Calculated properties

Mo1 P3 Ta1 W1 [P$\bar{6}$, No. 174]; r2SCAN meta-GGA; density of states within about 0.2 eV of the Fermi level 0.301 states/eV per atom
metallic silver (Ag) [Fm$\bar{3}$m, No. 225], at 5 GPa; DFT-LDA; density of states within about 0.2 eV of the Fermi level 0.257 states/eV per atom; mean Fermi velocity 14.37 10⁵ m/s; Drude plasma energy (mean over directions) 9.361 eV; resistivity times mean free path, ρλ (mean over directions) 8.153 10⁻¹⁶ Ω m² [experiment: Ag (Fm-3m) at ambient pressure: plasma energy = 9.01 eV (from infrared optical properties)]